perovskite CaTcO3: calculated and measured properties

Volume
- experiment: 11.56 Å³/atom (293 K, diffraction)
- experiment: 11.53 Å³/atom (4 K, diffraction)
- calculated, SCAN: 11.53 Å³/atom
- calculated, GGA-PBE: 11.77 Å³/atom
- calculated, r²SCAN: 11.59 Å³/atom
- calculated, r²SCAN+rVV10: 11.49 Å³/atom
- calculated, GGA-PBEsol: 11.32 Å³/atom
- calculated, HSE: 11.52 Å³/atom

Néel temperature
- experiment: 800 K (roughly, by neutron diffraction)
- calculated, r²SCAN: 558 K